PET-OMat-S (machine-learned potential) run on α-Ga₂O₃, +2% biaxial strain in the (0001) plane finished: average volume per atom = 10.4 Å3/atom [lab value: unstrained Ga2O3 (C2/m): volume = 10.44 Å³/atom (273 K, diffraction)]
MACE-MPA-0 (machine-learned potential) run on MnAgP [P6̄2m, No. 189] (remark: not the ground state; without LO-TO splitting) finished: highest optical phonon frequency at Γ = 283 cm-1
r2SCAN run on ordered InP₀.₄As₀.₆ [Imm2, No. 44], +1.5% biaxial strain in the (010) plane, other dimensions held finished: nearest-neighbor distance averaged over all atoms = 2.613 angstrom, smallest first-neighbour distance of indium = 2.583 angstrom, longest In bond length in the first coordination shell = 2.666 angstrom
rigid-ion Morse (force field) run on Ba₂TiSnO₆ [Fm3̄m, No. 225], +1.2% biaxial strain in the (001) plane finished: lowest zone-centre optic mode frequency (negative when imaginary) = 121.7 cm-1
PET-OMAD-S (machine-learned potential) run on ordered Cd₂SnS₂Te₀.₅Se₀.₅ [Amm2, No. 38] (remark: without LO-TO splitting) finished: highest optical phonon frequency at Γ = 228 cm-1
PBE run on YLuO3 [P3m1] finished: conduction-band effective mass = 0.48 m_e
HSE06 run on ordered Ge₀.₅Si₀.₅O₂ [I4̄m2, No. 119], on the lattice of SnSiO4 finished: calculated energy gap = 3.56 eV
PBEsol run on ordered Sb₂S₁.₅Se₀.₅Te, nanosheet, +4% uniaxial strain along a shortest lattice vector, other dimensions held finished: nearest-neighbor distance averaged over all atoms = 2.768 angstrom, vertical height h between the lowest and highest atoms = 6.816 angstrom, smallest first-neighbour distance of selenium = 2.767 angstrom, longest Se bond length in the first coordination shell = 2.835 angstrom
MACE-MPA-0 (machine-learned potential) run on InScSi₂O₇ [C2, No. 5] finished: bulk modulus B0 = 150 GPa
PBE run on bridgmanite (MgSiO3) [Pnma] finished: average volume per atom = 8.4 Å3/atom [lab value: volume = 8.12 Å³/atom (diffraction)]
HSE06 run on CuGaS₂ [Pmn2₁, No. 31] finished: calculated energy gap = 0.00 eV [lab value: CuGaS2 (chalcopyrite, I-42d): band gap = 2.43 eV (300 K)]
r2SCAN run on MgCdZn2Te4 [Cm], -1.5% biaxial strain in the (001) plane finished: average volume per atom = 30.9 Å3/atom